Simulation summary

Q: What does PBEsol give for monoclinic Al2TaSbO8 [Cm] (remark: without LO-TO splitting)?
A: The ω_max(Γ) is 945 1/cm.

Task: estimate the PBEsol result for anatase-type zirconium(IV) oxide.
Answer: V/N 14.2 Å³ per atom
Experimentally, ZrO2 (P21/c) has a volume of 11.88 Å³/atom (diffraction).

Q: What does r2SCAN give for an atomically thin sheet of AlIn4GaTe3Se3 (remark: doubtful)?
A: The VBM depth below vacuum is 5.71 eV.

Task: estimate the LDA result for trigonal In2GaP3 [P3m1] (+0.75% uniaxial deformation along [0001]).
Answer: direction-averaged hole mass mh (harmonic mean) 0.132 m_e